When TaLaBa$_2$O$_6$ in Fm$\bar{3}$m, no. 225 is calculated with PBEsol, the atomic volume is 16 A^3/atom.
We ran vdW-DF2 on GaRu$_2$P in P4/mmm, no. 123 and found that its atomic volume is 14 A^3/atom.
When SnCu$_2$S$_2$Te in Imm2, no. 44 (at a pressure of 12 GPa) is calculated with r²SCAN+D3(BJ)-ATM+SOC, the atomic volume is 20 A^3/atom.
When GaAl3N4 in P3m1 (at 5 GPa) is calculated with vdW-DF3-opt2, the atomic volume is 11 A^3/atom.
When CuAu-ordered copper gallium telluride is calculated with PET-OMAD-S+D3(BJ) (machine-learned potential), the atomic volume is 26 A^3/atom.
When CdHgZnS3 in P3m1 is calculated with PET-MAD-S 1.6 (machine-learned potential), the atomic volume is 24 A^3/atom.
When Al$_3$ZrHf$_2$ in Cmmm, no. 65 is calculated with HISS, the atomic volume is 19 A^3/atom.
We ran PET-MAD-S 1.6+D3(BJ) (machine-learned potential) on TeBr$_3$ in Cm, no. 8 and found that its atomic volume is 34 A^3/atom.
When AlBNP in Pmm2, no. 25 (biaxially strained by -1% in the (010) plane) is calculated with LDA, the atomic volume is 11 A^3/atom.
We ran PET-OMat-S (machine-learned potential) on wurtzite MgSe in P63mc (+0.75% biaxial strain in the (11-20) plane) and found that its atomic volume is 27 A^3/atom.
When Li$_4$SrP$_2$ in R$\bar{3}$m, no. 166 is calculated with PET-MAD-S 1.6 (machine-learned potential), the atomic volume is 18 A^3/atom.
We ran r²SCAN+rVV10 on CrTa$_5$ in C2/m, no. 12 (-2% [001] uniaxial strain) and found that its atomic volume is 17 A^3/atom.
We ran SOGGA on Ni$_2$IrNb$_2$Ta in I4/mmm, no. 139 and found that its atomic volume is 14 A^3/atom.
When BiBa in C2/m, no. 12 is calculated with PBEsol, the atomic volume is 40 A^3/atom.
We ran optB88-vdW on MgBaPH in P3m1, no. 156 and found that its atomic volume is 22 A^3/atom.
Experiment gives unstrained WN2 (R-3m) a volume of 13.18 Å³/atom (diffraction). We ran PET-OMAD-S (machine-learned potential) on WN$_2$ (tungsten dinitride) in P$\bar{6}$m2, no. 187 (biaxially strained by +2.4% in the (10$\bar{1}$0) plane) and found that its atomic volume is 10 A^3/atom.